Simulation summary

rhombohedral AgInSeTe in R3m, rhombohedral, +2.4% equibiaxial strain in (0001)
functional: r²SCAN
a-axis length: 4.590 angstrom
lattice constant c: 21.12 angstrom
theoretical density: 5.549 g/cc
average nearest-neighbor distance: 2.742 angstrom
shortest Te–X distance (X in the first shell): 2.717 angstrom
longest Te bond length in the first coordination shell: 2.751 angstrom

tetragonal Nb₅Ag₂ in I4/mmm, tetragonal
functional: r²SCAN
a-axis length: 3.361 angstrom
lattice constant c: 22.11 angstrom
theoretical density: 9.047 g/cc
average nearest-neighbor distance: 2.810 angstrom
shortest Ag–X distance (X in the first shell): 2.804 angstrom
longest Ag bond length in the first coordination shell: 3.361 angstrom

rhombohedral ZnS₂C₂Se₆F₆ in R3̄, rhombohedral, external pressure of 8 GPa
functional: r2SCAN+D3(BJ)
N(E) within ~0.4 eV of E_F: 0.096 states/eV per atom

orthorhombic platinum digermanide in Pnnm, orthorhombic
functional: PBEsol
bulk elastic modulus: 133 GPa

tetragonal CoPd₂Ni₉ in P4/mmm, tetragonal
functional: MACE-MPA-0 (machine-learned potential)
bulk elastic modulus: 203 GPa

tetragonal K₂CdSiTe₄ in I4̄2m, tetragonal, ordering with I4̄2m symmetry, 100% of pairs unlike
functional: PBEsol
cell volume per atom: 31.9 Å³/atom

Al6AsSb5 in Pmm2
functional: LDA
cell volume per atom: 27.7 Å³/atom

tetragonal Be₈CoIrAl₂ in P4̄m2, tetragonal, under uniaxial strain of +0.5% in the [100] direction
functional: LAK
remark: doubtful
electron effective mass: 0.38 m0

orthorhombic MnTe₅ in Cmmm, orthorhombic
functional: PBEsol
remark: not the ground state
N(E) within ~0.2 eV of E_F: 0.427 states/eV per atom
spin polarisation near the Fermi level: -11.11 %
largest single-site spin moment (m_max): 3.770 Bohr magnetons
magnetocrystalline anisotropy energy density (positive for an easy axis): 0.383 MJ/m³
element-resolved orbital moment for the most magnetic element: 0.060 Bohr magnetons

orthorhombic Ca₂HfNb₃Ir₄ in C222, orthorhombic, external pressure of 6 GPa
functional: r²SCAN
N(E) within ~0.2 eV of E_F: 0.343 states/eV per atom

monoclinic AsOF in P2₁, monoclinic, +0.5% equibiaxial strain in (010)
functional: rev-vdW-DF2
cell volume per atom: 16.6 Å³/atom

rhombohedral BaCa₃Rh₆Cu₂ in R3m, rhombohedral, lattice fixed to that of BaCa₃Pt₆Cu₂
functional: PBEsol
N(E) within ~0.4 eV of E_F: 0.944 states/eV per atom

tetragonal Zr₂VMnGe₂ in P4̄m2, tetragonal
functional: MACE-MPA-0 (machine-learned potential)
modulus of rigidity (Hill average): 68.36 GPa
Hill-averaged Young's modulus: 175.7 GPa
single-crystal elastic constant C11: 177.8 GPa
single-crystal elastic constant C12: 117.8 GPa
single-crystal elastic constant C13: 86.93 GPa
single-crystal elastic constant C33: 300.6 GPa

HgSe2 in Fm-3m, on the lattice of ZnSe2
functional: OFR2
N(E) within ~0.2 eV of E_F: 0.668 states/eV per atom
average band velocity magnitude at E_F: 7.215 10⁵ m/s

cubic YGaBr₆ in Fm3̄m, cubic
functional: HSE06
computed smallest direct gap: 1.982 eV
modulus of rigidity (Hill average): 16.85 GPa
Hill-averaged Young's modulus: 43.47 GPa
single-crystal elastic constant C11: 78.16 GPa
single-crystal elastic constant C12: 12.70 GPa
single-crystal elastic constant C44: 10.43 GPa

orthorhombic Cu₂TiSe₂Te in Imm2, orthorhombic
functional: r²SCAN
formation energy from the elements: -0.54 eV per atom

rhombohedral Ca₂BO₃F in R3̄c, rhombohedral
functional: HSE06
computed band gap: 5.10 eV

tetragonal PdAgSn₄ in P4/mmm, tetragonal
functional: PET-OMAD-S (machine-learned potential)
modulus of rigidity (Hill average): 8.68 GPa
Hill-averaged Young's modulus: 25.02 GPa
single-crystal elastic constant C11: 82.28 GPa
single-crystal elastic constant C12: 72.12 GPa
single-crystal elastic constant C13: 58.41 GPa
single-crystal elastic constant C33: 89.58 GPa

monoclinic C₂₈H₁₆N₂ in C2/c, monoclinic
functional: HSE06+D3(BJ)
computed band gap: 2.17 eV

monoclinic ScGa₃Al₃N₇ in Cm, monoclinic
functional: MACE-MPA-0 (machine-learned potential)
bulk elastic modulus: 164 GPa

orthorhombic BaYLiTe₃ in Cmcm, orthorhombic
functional: AM05
electron effective mass: 0.42 m0

trigonal Rb₂RuF₆ in P3̄m1, trigonal
functional: LDA
cell volume per atom: 14.2 Å³/atom

rhombohedral Ag₃GeF₇ in R3m, rhombohedral, under uniaxial strain of +3% in the [112̄0] direction
functional: GW (G0W0@HSE06)
computed band gap: 3.92 eV

Co2Sn3Pb in Fmm2
functional: optB86b-vdW
formation energy from the elements: -0.01 eV per atom

B2 cobalt monosilicide, -4.5% equibiaxial strain in (001)
functional: r2SCAN-L
N(E) within ~0.2 eV of E_F: 0.413 states/eV per atom
average band velocity magnitude at E_F: 4.772 10⁵ m/s
spin polarisation near the Fermi level: 2.28 %
largest single-site spin moment (m_max): 0.515 Bohr magnetons
strain-induced change in total energy: 3.616 meV atom⁻¹
average in-plane stress (tensile positive): -2.068 GPa

monoclinic Ag₂CdPbO₄ in P2/m, monoclinic
functional: WC
N(E) within ~0.2 eV of E_F: 0.234 states/eV per atom

rhombohedral Ge₃Bi₂Te₆ in R3m, rhombohedral, external pressure of 2 GPa
functional: r2SCAN+rVV10
cell volume per atom: 28.9 Å³/atom
measured: Ge3Bi2Te6 (R3m) at ambient pressure: volume 28.37 Å³/atom (diffraction)

tetragonal Ca₂MoO₅ in I4mm, tetragonal
functional: PBEsol
directionally averaged hole effective mass (harmonic mean): 2.297 m0

monoclinic MgVI₄ in C2/m, monoclinic, 120° spin spiral
functional: LDA
net spin moment: 0.00 μB/atom

rhombohedral K₅AuP₂ in R3̄m, rhombohedral
functional: r²SCAN
modulus of rigidity (Hill average): 9.49 GPa
Hill-averaged Young's modulus: 25.01 GPa
single-crystal elastic constant C11: 40.68 GPa
single-crystal elastic constant C12: 19.25 GPa
single-crystal elastic constant C13: 6.95 GPa

monoclinic TaNb₃As₂P₂ in C2, monoclinic, +1.5% equibiaxial strain in (001)
functional: PET-OMat-S (machine-learned potential)
cell volume per atom: 17.4 Å³/atom

trigonal BaScRhO₆ in P312, trigonal
functional: LDA
N(E) within ~0.2 eV of E_F: 0.923 states/eV per atom
largest single-site spin moment (m_max): 0.005 Bohr magnetons